DFT results

| Compound | Space group | System | Functional | Remark | Result | experiment |
|---|---|---|---|---|---|---|
| CsGaS2-mC16 | - | (001)-plane biaxial strain: -2.4% | RPBE | - | volume per atom 35.2 Å³/atom | unstrained CsGaS2 (C2/c): volume 30.83 Å³/atom (diffraction) |
| α2-Ti3Ga | - | - | DFT (PBEsol) | doubtful | mean density of states in a window of roughly ±0.2 eV centred on EF 0.733 states/eV per atom | - |
| AlInGa4P4As2 | Cm, #8 | +2% biaxial strain in (100), no Poisson relaxation | DFT (PBEsol) | - | average nearest-neighbour interatomic distance 2.421 Å; distance from aluminum to the closest atom in its first coordination shell 2.431 Å; maximum distance from Al to its first-shell neighbors 2.468 Å | - |
| ordered W0.5Mo0.5Se2 | P-3m1, #164 | (0001)-plane biaxial strain: +4.5% | PBE0@PBE | - | calculated band gap 1.54 eV | W0.5Mo0.5Se2 (monolayer, P63/mmc): optical gap 1.65 eV (monolayer, 12 K, photoluminescence) |